We ran rev-vdW-DF2 on an atomically thin sheet of ordered InTe0.5Se0.5 (P63mc) (1-layer-thick film) and found that its formation energy is -0.31 eV/atom.
When Na5HF4 (C2/m) is calculated with OFR2 (remark: doubtful: it includes the strain energy of another functional's geometry), the formation energy is -2.21 eV/atom.
When Ti5Mo3 (P4/mmm) is calculated with HSE (remark: doubtful: it includes the strain energy of another functional's geometry), the formation energy is 0.00 eV/atom.
We ran HSE on Ba3Si2As4 (C2/c) and found that its formation energy is -0.95 eV/atom.
We ran WC on Ti3Mn5In (Imm2) (remark: doubtful: it includes the strain energy of another functional's geometry) and found that its formation energy is -0.09 eV/atom.
When PdPtCuAl (Fmmm) is calculated with PET-OMAD-S (machine-learned potential), the formation energy is -0.66 eV/atom.
We ran r²SCAN on NbNi2 (P63/mmc) and found that its formation energy is -0.18 eV/atom.
We ran GGA-PBEsol on Ba2Sr3Ca4 (C2/m) and found that its formation energy is 0.02 eV/atom.
We ran GGA-PBEsol on Cu3AsSe4 (P-43m) and found that its formation energy is -0.12 eV/atom. When Cu3AsSe4 (I-42m) is measured, the formation enthalpy is -146.3 kJ/mol (powder, 298 K, EMF).
When Ta7V6 (R-3m) is calculated with r2SCAN+rVV10, the formation energy is -0.06 eV/atom.
When ordered MoSSe0.5Te0.5 (R3m) is calculated with r2SCAN+rVV10+SOC, the formation energy is -0.75 eV/atom.
We ran r²SCAN on RbSbS2 (P-1) and found that its formation energy is -0.88 eV/atom.